double perovskite RuLa2NaO6 | r²SCAN | V/N: 13.3 Å^3/atom [experiment: volume 13.24 Å³/atom (diffraction)]
KBaPb6 in P-6m2 | r2SCAN+rVV10 | V/N: 33.3 Å^3/atom
PtIrHf in P63/mmc | GGA-PBE | V/N: 16.9 Å^3/atom
antiperovskite potassium auride oxide | r²SCAN | V/N: 28.5 Å^3/atom [experiment: volume 28.78 Å³/atom (diffraction)]
SbBO3 in P21/c, spin-unpolarized | r²SCAN | V/N: 14.4 Å^3/atom
cadmium stannate (Cd2SnO4) in Pbam | GGA-PBE | V/N: 13.2 Å^3/atom [experiment: volume 12.51 Å³/atom (diffraction)]
ScLi3O3 in P-31m | r²SCAN | V/N: 9.5 Å^3/atom
MnCoSe2 in P-3m1 | r2SCAN+rVV10 | V/N: 18.1 Å^3/atom
BeLuKF6 in P21/m | HSE | V/N: 13.2 Å^3/atom
NaUAsO6 in P312 | r²SCAN | V/N: 13.5 Å^3/atom
Fe5Co4Ge3O16 in Cm | r2SCAN+U | V/N: 10.6 Å^3/atom
lithium orthoniobate (Li3NbO4) in Cmcm | r²SCAN | V/N: 11.7 Å^3/atom [experiment: Li3NbO4 (C2/m): volume 9.39 Å³/atom (20 K, diffraction)]
Re2Hg3O8S2 in Cmce | HSE | V/N: 23.6 Å^3/atom
CsAgCl2 in Pmmm | r²SCAN | V/N: 31.1 Å^3/atom [experiment: CsAgCl2 (Cmcm): volume 29.84 Å³/atom (diffraction)]
UNi4B2 in P42/mnm | r²SCAN | V/N: 10.9 Å^3/atom
Be2CuPt in P4/mmm | r²SCAN | V/N: 10.6 Å^3/atom
Be3Ni in Fm-3m | r²SCAN | V/N: 8.3 Å^3/atom
GaCuCoHf in P3m1 | r²SCAN | V/N: 14.1 Å^3/atom
IrSeBr in Pmmn | r2SCAN+rVV10 | V/N: 23.2 Å^3/atom
InNdTe2 in Fd-3m, spin-unpolarized | GGA-PBE | V/N: 36.1 Å^3/atom
KCr3S5 in C2/m | r²SCAN | V/N: 19.5 Å^3/atom
Tm2Ir5B4 in Fmmm | r²SCAN | V/N: 13.5 Å^3/atom
potassium tetrafluoroargentate(III) (KAgF4) in I4/mcm | GGA-PBE | V/N: 18.1 Å^3/atom [experiment: volume 16.46 Å³/atom (diffraction)]
W2Rb2NCl5 in P4/mmm | r2SCAN+U+rVV10 | V/N: 22.9 Å^3/atom
VAl3O6 in R-3 | r2SCAN+U | V/N: 8.9 Å^3/atom
Be3Ta in R-3m | GGA-PBE | V/N: 10.4 Å^3/atom
Ca2Cs3Br4Cl3 in I4/mmm | r²SCAN | V/N: 37.8 Å^3/atom
FeCoCl6 in Fdd2 | r2SCAN+U+rVV10 | V/N: 22.7 Å^3/atom
Ni3MoB4 in P63/m | GGA-PBE | V/N: 8.8 Å^3/atom
NbRbTe3 in Pnna | r2SCAN+rVV10 | V/N: 33.9 Å^3/atom
mercurous tungstate (Hg2WO4) in C2/c | r2SCAN+U | V/N: 16.6 Å^3/atom
CrAlTlF7 in Cmcm | r2SCAN+rVV10 | V/N: 14.0 Å^3/atom